First-principles data

Formula; Symmetry; Theory; Calculated band gap E_g [eV]; expt.
trigonal BiCaI6K; P312; HSE06; 3.59; -
monoclinic Br4Pt; P2/c; HSE06; 1.85; -
triclinic O4Ta3; P-1; HSE06; 1.84; -
orthorhombic AlLi3O4Rb2; Ibam; HSE06; 5.73; -
orthorhombic Ag2BaTe2; Pnma; HSE06; 1.46; -
YNi5Ge3; Cmcm; r²SCAN; 0.00; -
tetragonal GaO6Sr2Ta; I4/m; r²SCANh; 5.51; -
monoclinic Cs3Sb7; Cm; HSEsol; 1.68; -
rhombohedral AlF6Li2Na; R3; DD-r²SCANH; 14.64; -
tetragonal BCsF4; I41/amd; HSE06; 10.19; -
rhombohedral AcNbO6Ra2; R3; r²SCANh; 4.44; -
cubic ordered Mg0.75Cd0.25Te; P-43m; HSE06; 2.76; Mg0.75Cd0.25Te (alloy, F-43m): band gap 2.8 eV (film)
Na2SrAl4Si4O16; Iba2; DD-r²SCANH with spin-orbit coupling; 9.13; -
TlWF7; P3; HSE06; 4.71; -
hexagonal B2O3; P61; r²SCAN0; 11.00; B2O3 (α, hexagonal, P3121): band gap 9.0 eV
cubic Cs3SbTe4; I-43m; HSE06; 1.64; -